Simulation summary

In experiments on TlAsSe2 (P21/c), the volume is 27.29 Å³/atom (293 K, diffraction). SCAN predicts that TlAsSe2 in P21/c has a volume of 28 Å³/atom.